First-principles data

1. In3GaP3Sb (R3m), +3% uniaxial strain along [1-100]: GGA-PBEsol lowest q = 0 optical phonon frequency ν_opt (minus sign if imaginary) 36.90 cm⁻¹
2. tetragonal CaPdGeSi2 (I4mm): mBEEF cell volume per atom 18.2 Å³ per atom
3. Hf2SnS3Te3 (P3m1): rVV10 lowest q = 0 optical phonon frequency ν_opt (minus sign if imaginary) 15.21 cm⁻¹
4. hexagonal CsNdS2 (P63/mmc), -3% equibiaxial strain in (0001): GGA-PBEsol cell length a 4.035 Å, unit-cell parameter c 16.10 Å, density 4.992 g/cm3, mean NN distance 2.941 Å, minimum distance from S to its nearest neighbors 2.780 Å, largest S–ligand distance in the first coordination shell 2.780 Å [expt.: unstrained CsNdS2 (P63/mmc): a = 4.205 Å]
5. tetragonal Y3NbRu4 (P4/mmm): PET-OMat-S (machine-learned potential) (remark: without LO-TO splitting) maximum zone-center phonon frequency (no LO-TO splitting) 247 cm⁻¹
6. LiNbFeSn (F-43m): HSE calculated band gap 1.19 eV
7. trigonal NiCu2 (P-3m1): DFT-LDA electronic DOS in a window of about ±0.4 eV centered on the Fermi energy 0.651 states/eV per atom
8. ZrSi5C6 (R3), on the lattice of TiSi5C6: DD-r2SCANH calculated band gap 2.03 eV
9. hexagonal SrAg2Al3 (P6/mmm): DFT-LDA lowest q = 0 optical phonon frequency ν_opt (minus sign if imaginary) 99.37 cm⁻¹
10. monoclinic MgZn2CdTe4 (Pm): HSE formation energy -0.71 eV/atom
11. rhombohedral CsPbBr3 (R-3c), -1.5% equibiaxial strain in (0001): HSE calculated band gap 2.55 eV
12. cubic InAl3As4 (P-43m), uniaxially strained by -1.6% along [001]: GGA-PBEsol calculated band gap 1.27 eV
13. trigonal Ti4S3Se3Te2 (P3m1): rVV10 calculated band gap 0.00 eV
14. CdZn3Se2Te2 (R3m): PET-OMat-S (machine-learned potential) Voigt–Reuss–Hill shear modulus 19.26 GPa, aggregate Young's modulus Y (VRH) 50.35 GPa, elastic stiffness c11 71.27 GPa, elastic stiffness c12 28.30 GPa, elastic stiffness c13 26.75 GPa, elastic stiffness c33 86.65 GPa
15. monoclinic Cd6TeS4Se (Cm): B1WC calculated band gap 1.74 eV
16. hexagonal Nb2SiC (P63/mmc), in the unit cell of Nb2GaC: MS0 calculated band gap 0.00 eV
17. trigonal Nb2W2MoC5 (P3m1): GGA-PBEsol bulk modulus B0 348 GPa
18. tetragonal CdIn2GeAs4 (I-42m): r²SCAN (remark: without LO-TO splitting) maximum zone-center phonon frequency (no LO-TO splitting) 253 cm⁻¹
19. tetragonal Ba2SbH (P4/nmm): GGA-PBEsol cell volume per atom 30.8 Å³ per atom
20. rhombohedral CsRhTe2 (R-3m): PET-MAD-S 1.6 (machine-learned potential) Voigt–Reuss–Hill shear modulus 19.81 GPa, aggregate Young's modulus Y (VRH) 50.93 GPa, elastic stiffness c11 74.99 GPa, elastic stiffness c12 18.82 GPa, elastic stiffness c13 28.87 GPa, elastic stiffness c33 54.20 GPa
21. orthorhombic InB2As2Sb (Imm2): r²SCAN density 6.010 g/cm3, mean NN distance 2.223 Å, cell length a 3.400 Å, unit-cell parameter b 12.21 Å, unit-cell parameter c 5.432 Å, average of the 4 shortest interatomic distances from the In site 2.792 Å
22. Ti3In3Al2 (P-62m): HSE calculated band gap 0.00 eV
23. TaRu2In (P4/mmm): PBEsol+DMFT maximum PM-phase persistent d-shell moment 0.075 μ_B, instantaneous d-shell moment (maximum over sites) 1.470 μ_B, quasi-particle mass in units of the bare band mass 1.169
24. trigonal HfV5 (P-3m1), in the unit cell of NbV5: HSE calculated band gap 0.00 eV
25. tetragonal Ti2NbAu (P4/mmm), in the unit cell of Zr2NbAu: HSE electronic DOS in a window of about ±0.2 eV centered on the Fermi energy 0.884 states/eV per atom, avg. Fermi velocity vF 3.990 10⁵ m/s
26. orthorhombic RbLi5H4At2 (C222): HSE calculated band gap 3.92 eV
27. tetragonal YPt3P (P4mm): PBEsol+SOC (remark: doubtful: it includes the strain energy of another functional's geometry) formation energy -1.01 eV/atom
28. MnIr3 (P2/m): DFT-LDA calculated band gap 0.00 eV
29. cubic LuPdCuSn (F-43m): PET-MAD-S 1.6 (machine-learned potential) cell volume per atom 17.9 Å³ per atom
30. rhombohedral Cd2Mg2S3Se (R3m): PET-OMat-S+D3(BJ) (machine-learned potential) lowest q = 0 optical phonon frequency ν_opt (minus sign if imaginary) 33.97 cm⁻¹
31. tetragonal Ba2LaNbO6 (I4/m): HSE cell volume per atom 16.0 Å³ per atom [expt.: Ba2LaNbO6 (C2/m): volume 16.10 Å³/atom (diffraction)]
32. tetragonal HfTiAu2 (P4mm), -0.75% equibiaxial strain in (001): HSE12 calculated band gap 0.00 eV